## FrNpF6 (R-3)
r²SCAN results
electron effective mass for density of states calculations: 39 m_0
CB effective density of states at 300 K: 6.1e+21 cm⁻³
energy of the next same-spin conduction band above the lowest conduction band: 0.00 eV
exchange splitting between the conduction band minima of the two spin channels: 0.50 eV
hole DOS mass m_dh: 34 m_0
effective density of states in the valence band at 300 K: 5.1e+21 cm⁻³

## YMg11In intermetallic (C2/m)
r²SCAN results
K_0: 43 GPa

## lanthanum magnesium nickel arsenide La2MgNi4As3 (P-4m2)
r²SCAN results
⟨V_Bader⟩(La): 20.8 Å3
⟨V_Bader⟩(Mg): 6.2 Å3
⟨V_Bader⟩(Ni): 15.5 Å3
⟨V_Bader⟩(As): 20.7 Å3

## Ca2ZrIr4Ga3 intermetallic (P-4m2)
r²SCAN results
volume-normalized absorption cross section of a small nanosphere in water (400–700 nm): 15 μm²/μm³
volume-normalized absorption cross section of a small nanosphere in water (700–1350 nm): 5.8 μm²/μm³

## lithium hexafluorogermanate (P321)
r²SCAN results
average volume per atom: 10 Å³ per atom
observed: volume = 10.48 Å³/atom (diffraction)

## BiGe2Rh5Y2 (P4/mbm)
r²SCAN results
ε_2 at 3 eV excluding the intraband (Drude) term: 12
ε_2 at 5 eV excluding the intraband (Drude) term: 9.3

## manganese(IV) fluoride (Cmce)
r2SCAN+U+rVV10 results
maximum sphere-projected spin moment: 2.35 Bohr magnetons
average spin splitting in the highest 1 eV of occupied states: 0.019 eV
avg. spin splitting (CBM to CBM + 1 eV): 0.002 eV
energy difference E_non-AM − E_AM between the most stable non-altermagnetic and altermagnetic orders: -0.1 meV per magnetic atom

## Sc3Cu4Sn2 intermetallic (P-62m)
r²SCAN results
shear modulus: 49.0 GPa
modulus of elasticity: 126 GPa
Poisson's ratio ν: 0.29
ρ: 6.49 g/cm3
inverse volume compressibility: 97.6 GPa
A^U: 0.20

## cesium lead chloride Cs3Pb2Cl9 (P-3m1)
r2SCAN+rVV10 results
ε_2 at 0.5 eV excluding the intraband (Drude) term: 17
ε_2 at 0.75 eV excluding the intraband (Drude) term: 5.1
ε_2 at 1 eV excluding the intraband (Drude) term: 2.5
ε_2 at 1.25 eV excluding the intraband (Drude) term: 2.3
ε_2 at 1.5 eV excluding the intraband (Drude) term: 0.86
ε_2 at 2 eV excluding the intraband (Drude) term: 1.4

## VNiRuPt intermetallic (Pmmm)
r²SCAN results
average volume per atom: 13 Å³ per atom

## Sr2Au (Cmc21)
r²SCAN results
real part ε_1 of the complex permittivity for 633 nm light: -8.8
Im(ε) at 633 nm: 8.9

## PdScF6 (P-1)
HSE results
max abs(m) in Pd atomic spheres: 0.64 Bohr magnetons